[PET-OMat-S (machine-learned potential)] monoclinic Cu2GeS3 (remark: without LO-TO splitting): top optical phonon = 374 cm-1
[r²SCAN] L11 NiCu (R-3m, no. 166): lattice constant a = 2.479 Å, lattice constant c = 12.24 Å, density = 9.349 g/cm³, mean distance to the nearest neighbour = 2.479 Å, mean distance from Cu to its 12 nearest neighbours = 2.485 Å
[WC] B2Si3GeP2 (C2): volume = 15.5 Å³/atom
[GGA-PBEsol] HfSrF6 (Fm-3m, no. 225), starting from the Fm-3m structure: volume = 21.4 Å³/atom; vs lab value: HfSrF6 (P21/c): volume 15.94 Å³/atom (293 K, diffraction)
[PET-MAD-S 1.6 (machine-learned potential)] Ag2Pt5 (I4/mmm): elastic constant C44 = 42.28 GPa, Poisson's ratio (Hill average) = 0.391, longitudinal speed of sound in a polycrystal = 3.504 km/s, transverse speed of sound in a polycrystal = 1.482 km/s, elastic Debye temperature = 198.4 K
[PET-OMat-S (machine-learned potential)] AuRb5I4 (I4/mmm, no. 139), under biaxial strain of +1.5% in the (001) plane, other dimensions fixed: energy relative to the unstrained cell = 1.652 meV/atom, mean in-plane stress, positive in tension = 0.328 GPa
[GGA-PBEsol] AlGa2HgBa (I-4m2, no. 119): lowest optical phonon at the zone centre (negative if imaginary) = 53.24 cm⁻¹
[r²SCAN+rVV10] Pt2ZrS5Se (Cm, no. 8): hole mass (harmonic mean over directions) = 0.364 m_e